Computed values

Calculations on TaRu3N4 [P-3m1] with WC yield a density of states N(E) averaged over approximately E_F ± 0.2 eV of 0.827 states/eV per atom and a largest local magnetic moment (spin contribution) of 0.000 μB. Calculations on Hf2PbSiO8 [I-4m2] with PBEsol yield an electron band mass of 0.58 m_e. With PET-OMat-S (machine-learned potential), we obtain for Al2Ga2SiO8 [C2/m] (uniaxial [100] strain of +0.8%) a mean atomic volume of 10.2 A^3/atom. With r²SCAN, we obtain for HfSiC2 [P63mc] a mean atomic volume of 13.1 A^3/atom. Calculations on Ge7Si5 [Cm] (-2.4% (001) biaxial strain) with Tersoff (force field) yield a mean atomic volume of 20.8 A^3/atom. Calculations on Sc2In [P63/mmc] (+1% biaxial strain in the (11-20) plane) with PBE yield a density of states N(E) averaged over approximately E_F ± 0.2 eV of 1.370 states/eV per atom, a strain energy of 1.907 meV per atom and a mean in-plane stress σ_∥ (positive = tensile) of 1.137 GPa. With SCAN, we obtain for HfNiSi [F-43m] (+2.25% uniaxial strain along [001]) a calculated band gap E_g of 0.79 eV. Calculations on M'-YTaO4 [P2/c] (uniaxial [010] strain of -0.5%) with optB88-vdW yield a calculated minimum direct band gap of 4.423 eV. In the lab, unstrained YTaO4 (C2/c) shows an optical gap of 5.0 eV (single crystal, absorption edge from Tauc plots of polarized transmittance). With PBEsol, we obtain for ordered AlP0.25As0.75 [Amm2] (remark: without LO-TO splitting) a highest Γ-point phonon frequency of 400 1/cm. With LDA, we obtain for TiN [P63/mmc] a density of states N(E) averaged over approximately E_F ± 0.2 eV of 0.348 states/eV per atom. With PBE, we obtain for TiW3CN3 [P3m1] a density of 13.13 g/cm3, an average nearest-neighbor distance of 2.157 angstrom, an a of 2.881 angstrom, a lattice parameter c of 11.49 angstrom and a mean distance between the tungsten site and the 6 closest atoms of 2.198 angstrom. Calculations on epsilon-Ag3Sn [Pmmn] (-1.6% uniaxial strain along [001]) with PET-MAD-S 1.6 (machine-learned potential) yield a mean atomic volume of 18.8 A^3/atom. Experimentally, unstrained Ag3Sn (Pmmn) has a volume of 18.49 Å³/atom (diffraction). With SevenNet-0 (machine-learned potential), we obtain for marcasite-type RuAs2 [Pnnm] (+1.5% uniaxial strain along [010], other dimensions held) a lowest ω_opt(Γ) (< 0 if imaginary) of 66.91 1/cm. With PBEsol, we obtain for alpha-Ga2O3 [R-3c] an E_f of -1.96 eV atom⁻¹. In the lab, Ga2O3 (β, C2/m) shows a formation enthalpy of -260.3 kcal/mol (298 K). Calculations on C1b MnAuSb with r²SCAN (remark: not the ground state; without LO-TO splitting) yield a highest Γ-point phonon frequency of 141 1/cm. Calculations on LiCaGa [P-6m2] with PET-OMat-S (machine-learned potential) yield a mean atomic volume of 23.5 A^3/atom. Calculations on ordered Sc0.5In0.5N [P3m1] with r²SCAN yield a direction-averaged hole mass m_h (harmonic mean) of 0.428 m_e and a configurational energy (P-3m1 ordering taken as zero) of 7.516 meV per atom. With GFN1-xTB (tight binding), we obtain for ZrS2 [Pca21] (uniaxial [100] strain of -0.75%) a mean atomic volume of 20.3 A^3/atom. Calculations on Cu2ClI [P4mm] with r²SCAN+D4 yield a direction-averaged hole mass m_h (harmonic mean) of 0.870 m_e. Calculations on ThPt2Si2 [P4/nmm] (-2% (001) biaxial strain) with PBEsol (remark: doubtful) yield a strain energy of 10.52 meV per atom. Calculations on 21R-SiC (+2% (0001) biaxial strain) with PET-MAD-S 1.6 (machine-learned potential) yield a strain energy of 13.74 meV per atom and a mean in-plane stress σ_∥ (positive = tensile) of 10.25 GPa. With PBE, we obtain for SbGaPAs [R3m] a mean atomic volume of 29.3 A^3/atom. Calculations on B2Al3P4As [R3m] with PBEsol (remark: doubtful: the gap is so narrow that the bands may be inverted) yield a direction-averaged hole mass m_h (harmonic mean) of 0.352 m_e. With PW91, we obtain for CuTaO3 [R-3c] an E_f of -2.18 eV atom⁻¹. Calculations on fcc Ti with PBE yield a density of states N(E) averaged over approximately E_F ± 0.2 eV of 1.717 states/eV per atom, a mean carrier speed at the Fermi energy of 3.383 10⁵ m/s, a G_Hill of 37.75 GPa, a Young's modulus E in the Hill approximation of 101.6 GPa, a stiffness matrix element C11 of 135.3 GPa and a stiffness matrix element C12 of 97.32 GPa. Experiment gives Ti (P63/mmc) a Young's modulus of 115.7 GPa (293 K). Experiment gives Ti (alpha, hcp, P63/mmc) a shear modulus of 44 GPa (commercially pure). With PBEsol, we obtain for ordered Sr0.5Ba0.5RuO3 [P4/mmm] (-1.5% (001) biaxial strain) a density of states N(E) averaged over approximately E_F ± 0.2 eV of 0.587 states/eV per atom, a degree of spin polarisation around E_F of 6.99 %, a largest local magnetic moment (spin contribution) of 0.997 μB and a mean in-plane stress σ_∥ (positive = tensile) of -5.129 GPa. Calculations on a sheet of WSTe with LDA (remark: doubtful) yield an ionization potential (IP) of 4.37 eV. Calculations on AuTe2Cl [Cmcm] with PBE yield a d_max from Te to its first coordination shell of 2.815 angstrom. With PET-OMat-S (machine-learned potential), we obtain for CoPdSi2 [P21] (remark: without LO-TO splitting) a highest Γ-point phonon frequency of 352 1/cm. Calculations on Y5Si3C [P63/mcm] with r²SCAN yield a mean atomic volume of 22.2 A^3/atom. Calculations on GeScInSe4 [I-4m2] (+2% biaxial strain in the (001) plane) with revPBE yield a density of states N(E) averaged over approximately E_F ± 0.2 eV of 0.283 states/eV per atom, a strain energy of 6.897 meV per atom and a mean in-plane stress σ_∥ (positive = tensile) of 2.041 GPa. With PET-OMat-S+D3(BJ) (machine-learned potential), we obtain for Rb2HfCl6 [Fm-3m] (using the Cs2HfCl6 cell parameters) (remark: without LO-TO splitting) a highest Γ-point phonon frequency of 321 1/cm.